Computed values

1. CaMn2O5 (space group Pmmn): DFT (PBEsol) cell volume per atom 11.3 Å³/atom
2. MgZnS2 (space group I-42d), at 3 GPa: DFT (PBEsol) cell volume per atom 20.0 Å³/atom
3. Y2HfZrN2O4 (space group C2, no. 5): MACE-MPA-0+D3(BJ) (machine-learned potential) cell volume per atom 13.2 Å³/atom
4. Al2B3As3Sb2 (space group Imm2, no. 44), pressurized to 16 GPa: mBEEF cell volume per atom 16.5 Å³/atom
5. potassium aluminate (KAlO2) (space group Pna2_1, no. 33): HSE06 hybrid DFT cell volume per atom 14.6 Å³/atom; vs lab value: KAlO2 (Pbca): volume = 14.35 Å³/atom (diffraction)
6. HfCrPt4 (space group Pmmm, no. 47): HSE06 hybrid DFT (remark: not the ground state; doubtful) cell volume per atom 16.0 Å³/atom
7. Li2InGaO4 (space group I-4), at 6 GPa: r2SCAN meta-GGA cell volume per atom 11.1 Å³/atom
8. zirconium silicate (ZrSiO4) (space group I4_1/amd, no. 141), +4.5% (110) biaxial strain: r²SCAN+D3(BJ) cell volume per atom 11.2 Å³/atom; vs lab value: unstrained ZrSiO4 (I41/amd): volume = 10.95 Å³/atom (diffraction)